Calculated properties

trigonal molybdenum sulfoselenide in P3̄m1, under biaxial strain of -0.8% in the (0001) plane
functional: HSE06@PBE
calculated Eg: 1.25 eV
experiment: MoSeS (Janus 1H monolayer, P3m1): optical gap 1.75 eV (monolayer, 77 K, photoluminescence)

tetragonal caesium lead triiodide in I4/mcm
functional: DFT-PBEsol
average volume per atom: 47.1 Å^3/atom
experiment: CsPbI3 (Pnma): volume 44.39 Å³/atom (293 K, diffraction)

rhombohedral ordered BiTe₀.₂₅Se₀.₇₅ in R3̄m, under biaxial strain of -1% in the (0001) plane
functional: GFN1-xTB (tight binding)
strain energy Es: 2.003 meV per atom
average in-plane stress (σxx + σyy)/2 (tensile > 0): -1.083 GPa

orthorhombic titanium orthosilicate in Cmmm, under biaxial strain of -3% in the (001) plane
functional: DFT (LDA)
average volume per atom: 8.6 Å^3/atom

γ-molybdenum monocarbide
functional: DFT-PBEsol
remark: without LO-TO splitting
highest phonon wavenumber at q = 0 (without LO–TO splitting): 614 cm^-1

rhombohedral ordered In₀.₇₅Al₀.₂₅As in R3m, under biaxial strain of -1.6% in the (0001) plane
functional: PET-MAD-S 1.6 (machine-learned potential)
average volume per atom: 26.4 Å^3/atom

thiospinel zinc thiochromite, ε_[001] = -1.5%, uniaxial
functional: DFT-PBE
lowest ω_opt(Γ) (< 0 if imaginary): 121.6 cm^-1

orthorhombic aluminum orthoniobate in Imm2
functional: GLLB-SC
remark: doubtful
hole effective mass (harmonic mean over directions): 2.089 m_e

rhombohedral Ni₃HgCs₄F₁₂ in R3̄m
functional: PET-OMat-S (machine-learned potential)
K0: 43 GPa

tetragonal Co₂NCl in P4̄m2
functional: PET-OMat-S (machine-learned potential)
remark: without LO-TO splitting
highest phonon wavenumber at q = 0 (without LO–TO splitting): 709 cm^-1

CaNi2 in Fd-3m, on the lattice of CaPd2
functional: DFT-PBE
magnetic moment per atom: 0.13 μB per atom

orthorhombic ordered Ta₀.₅Nb₀.₅As in Imm2, under biaxial strain of +1.6% in the (100) plane
functional: PBE0
calculated Eg: 0.00 eV

cubic manganese monoselenide in F4̄3m, AFM, alternating (001) planes
functional: DFT-PBE
remark: doubtful: it includes the strain energy of another functional's geometry
E − EFM (FM-initialized reference): -298.3 meV per Mn atom

orthorhombic AlAgOSe in Pmm2, at 1.5 GPa
functional: PBE+D3(BJ)
longest center-to-vertex distance in the Ag coordination polyhedron: 2.902 Å
relative change in volume ΔV/V0: -11.42 %

alpha-LiAlO2 in R-3m, at 6 GPa
functional: rigid-ion Morse (force field)
average volume per atom: 7.7 Å^3/atom
experiment: LiAlO2 (P41212) at ambient pressure: volume 10.52 Å³/atom (diffraction)

cubic SnTiO3 in Pm-3m, on the lattice of PbTiO3
functional: WC
hole effective mass (harmonic mean over directions): 0.343 m_e